formula & symmetry & system & functional & remark & result & experimental value \\
\hline
CsHF2 & - & (100) thin film, thickness: approx. 9 Å, indexing: ordered cell & DFT (PBEsol) & - & lattice constant a 6.107 Å; lattice constant b 7.705 Å; height between the outermost atoms 7.370 Å & - \\
C15 ZrMo2 & Fd-3m, No. 227 & tantalum atom occupying a zirconium lattice site (Ta(Zr)), substitution level 1/8 & DFT (r2SCAN) & - & density of states within about 0.4 eV of the Fermi level 0.550 states/eV per atom & - \\
Ge2SSe & P2_1/m, No. 11 & 2D sheet, 1L nanosheet & DFT-LDA & - & calculated smallest direct gap 1.373 eV & bulk Ge2SSe (alloy, Pnma): smallest direct gap 1.38 eV (polarised absorption and photoreflectance) \\
SiO2 & C222_1, No. 20 & (1 1 0) surface, film thickness 4.3 Å & non-SCC DFTB (tight binding) & - & surface energy 0.7 J/m² & SiO2 (phase not stated): mean surface energy 0.3 J/m² \\
SrBiSbO6 & P312, No. 149 & (11-20) surface, film thickness 5.4 Å & DFT (PBEsol) & - & electron affinity 5.2 eV & - \\
HfZrCN & P3m1, No. 156 & - & rev-vdW-DF2 & - & density of states within about 0.4 eV of the Fermi level 0.306 states/eV per atom & - \\
GeSc2Te4 & I-4m2, No. 119 & (1 0 0) surface, film thickness 5.9 Å & DFT (PBEsol) & doubtful: it includes the strain energy of another functional's geometry & surface energy 0.3 J/m² & - \\
HfNb2 & P-3m1, No. 164 & - & PET-OMAD-S (machine-learned potential) & - & lowest optical phonon at the zone centre (negative if imaginary) 75.69 cm⁻¹ & - \\
CuGaI4 & C2/m, No. 12 & 2D sheet, 2 monolayers & DFT-LDA & - & calculated band gap 0.0 eV & - \\
rock-salt AgBr & Fm-3m & - & PET-OMAD-S (machine-learned potential) & - & bulk modulus 51 GPa & bulk modulus 40.6 GPa (rock salt, single crystal, from stiffness constants) \\
HfWO4 & P4/mmm & (101) surface, 11.5 Å film & DFT-LDA & - & work function 4.1 eV & - \\
Pb2STe & R-3m, No. 166 & neutral sulfur vacancy (V(S)), 28-atom supercell, elemental reference states & DFT-LDA & doubtful: it includes the strain energy of another functional's geometry & defect formation energy 2.6 eV & - \\
BN & P-6m2, No. 187 & neutral boron self-interstitial (B(i)), simulation box of 48 atoms & optB86b-vdW & - & calculated widest gap near the Fermi level 1.015 eV; calculated gap between filled and empty levels 0.623 eV & undoped BN (P-6m2): optical gap 6.04 eV (deep-UV cryogenic micro-photoluminescence of the exciton) \\
WMoS4 & Pmma, No. 51 & 2D sheet, 2 monolayers & rev-vdW-DF2 & - & cleavage energy 0.5 J/m² & - \\
gamma-TiCu & - & (1 0 1) surface, film thickness 13.8 Å & DFT (PBE) & - & work function 4.3 eV & - \\
antifluorite Na2O & - & (1 1 1) surface, film thickness 12.8 Å & HSE06@PBE & - & calculated band gap 3.0 eV & - \\
Au2CuSn3 & P-6m2, No. 187 & - & DFT (PBEsol) & - & volume 21 Å³ per atom & - \\
MgZnCl4 & Pc, No. 7 & - & HSEsol & - & calculated band gap 6.0 eV & - \\
MgCd2C3N6 & C2/m, No. 12 & (0 1 0) surface, film thickness 15.5 Å & r²SCAN+rVV10 & - & ionization potential 5.1 eV & - \\
SnPtS4 & P2/m, No. 10 & - & DFT (PBEsol) & - & mean electron mass 0.46 electron masses & - \\
RuCo2 & P-3m1, No. 164 & (0001) surface, film thickness 18.7 Å & vdW-DF-C09 & - & density of states within about 0.2 eV of the Fermi level 1.569 states/eV per atom; spin polarisation near the Fermi level -22.23 %; largest spin moment on one atom 1.465 μB & - \\
Fe2CoNi & Imm2, No. 44 & (1 0 0) surface, film thickness 6.2 Å & DFT (PBE) & - & work function 4.2 eV & - \\
Si & - & (1 1 1) surface, 6.3 Å film with H-terminated surfaces & HSE06@PBE & - & calculated smallest direct gap 2.773 eV & bulk Si (Fd-3m): smallest direct gap 3.38 eV (298 K, approximate, transition at zone centre, electromodulation reflectance) \\
TiBrCl & P4/nmm, No. 129 & - & DFT (PBEsol) & - & largest spin moment on one atom 1.794 μB & - \\